With DFT-LDA, we obtain for Li6CuZn (P-6m2) a frequency of the lowest Γ-point optical mode (negative values denote imaginary frequencies) of 73.33 cm^-1.
Calculations on orthorhombic NiMgPBr (Pmm2) with DFT (PBEsol) yield an atomic volume of 21 Å³ per atom.
Calculations on trigonal ordered Cd0.5Zn0.5S (P3m1) (+3% biaxial strain parallel to (0001), zero out-of-plane strain) with PBE+U yield a conduction-band effective mass of 0.15 m_0.
Calculations on a freestanding sheet of MoTe2 (molybdenum telluride) with DFT-LDA yield an electron affinity of 3.9 eV.
With DFT-LDA, we obtain for trigonal ordered ZrSe0.5Te1.5 (P3m1) (biaxial ε∥ = +1%, (0001) plane) a strain energy of 1.690 meV/atom and a mean biaxial stress (tension positive) of 1.137 GPa.
With MACE-MPA-0 (machine-learned potential), we obtain for tetragonal Y2FeO4 (yttrium iron oxide) (I4/mmm) (external pressure of 4 GPa) an atomic volume of 13 Å³ per atom.
With DFT (PBE), we obtain for orthorhombic RbAu2Br3 (rubidium gold bromide) (Cmcm) (same cell size and shape as CsAu2Br3) a mean nearest-neighbour (NN) spacing of 2.827 angstrom and a mean bond length between the Rb site and its 8 nearest neighbours of 3.719 angstrom.
With DFT (PBE), we obtain for trigonal CaMg2Sb2 (calcium magnesium antimonide) (P-3m1) (biaxial ε∥ = +2.4%, (10-10) plane) an atomic volume of 30 Å³ per atom. Experiment gives unstrained CaMg2Sb2 (P-3m1) a volume of 28.51 Å³/atom (diffraction).
Calculations on monoclinic ZrGe3Si2N8 (C2) (biaxial ε∥ = +1.5%, (001) plane) with PET-OMAD-S (machine-learned potential) yield an atomic volume of 11 Å³ per atom.
With MACE-MPA-0 (machine-learned potential), we obtain for rhombohedral ordered Mg0.5Hg0.5Se (R3m) (biaxial ε∥ = +1.6%, (0001) plane) an atomic volume of 30 Å³ per atom.
Calculations on monoclinic Co3TiHfGeSi3 (Pm) with DFT (PBEsol) yield a DOS near EF (about ±0.2 eV) of 0.628 states/eV per atom.
Calculations on WCrCN (I-4m2) (at 4 GPa) with DFT (PBE) yield a net spin moment of 0.5 μB/atom.
With WC, we obtain for cubic ZnO (zinc oxide) (F-43m) (-4.5% biaxial strain parallel to (110), zero out-of-plane strain) (remark: without LO-TO splitting) a highest optical phonon frequency at Γ of 480 cm^-1. In the lab, unstrained ZnO (P63mc) shows a highest zone-centre phonon of 551.7 cm⁻¹ (single crystal, 10 K, inelastic neutron scattering).
Calculations on hexagonal HfMn2 intermetallic (P63/mmc) with DFT (PBE) yield a DOS near EF (about ±0.4 eV) of 1.258 states/eV per atom.
Calculations on fluorite SiO2 with DFT (PBE) yield a computed lowest direct bandgap of 2.010 eV. Measurements on SiO2 (P42/mnm) find an optical gap of 8.75 eV (single crystal, 290 K, optical absorption threshold).
With vdW-DF, we obtain for monoclinic ordered Mg0.5Zn0.5CuO2 (Pm) a net spin moment of 0.0 μB/atom.
Calculations on LaNi2As2 (I4/mmm) with PET-OMat-S (machine-learned potential) yield an atomic volume of 17 Å³ per atom.
With r2SCAN meta-GGA, we obtain for hexagonal Hf2Al3C4 (hafnium aluminum carbide) (P63/mmc) a DOS near EF (about ±0.4 eV) of 0.094 states/eV per atom.
With DFT (PBEsol), we obtain for half-Heusler SnAuY (F-43m) a B0 of 91 GPa.
With DFT (PBE), we obtain for a sheet of SnBiSbSe4 an a of 4.159 angstrom, a mean nearest-neighbour (NN) spacing of 2.911 angstrom and a vertical distance between the top and bottom atoms of 10.51 angstrom.
With r2SCAN meta-GGA, we obtain for tetragonal ordered PbHf0.5Ti0.5O3 (P4mm) (+1.5% biaxial strain parallel to (100), zero out-of-plane strain) a mh* (harmonic average over directions) of 0.590 m_0, a strain energy of 5.050 meV/atom and a mean biaxial stress (tension positive) of 3.804 GPa.
Calculations on rhombohedral Ni3Au3Sn2 intermetallic (R-3m) (biaxial ε∥ = -0.75%, (11-20) plane) with r2SCAN meta-GGA yield an atomic volume of 16 Å³ per atom.
Calculations on hexagonal Al5C3N (P63/mmc) (+2% axial strain along [0001] at fixed cross-section) with PBE0@PBE yield a computed lowest direct bandgap of 3.824 eV.
With GFN1-xTB (tight binding), we obtain for orthorhombic NbRu3O8 (niobium ruthenium oxide) (Cmmm) (biaxial ε∥ = -1%, (100) plane) a strain energy of 2.453 meV/atom and a mean biaxial stress (tension positive) of -3.247 GPa.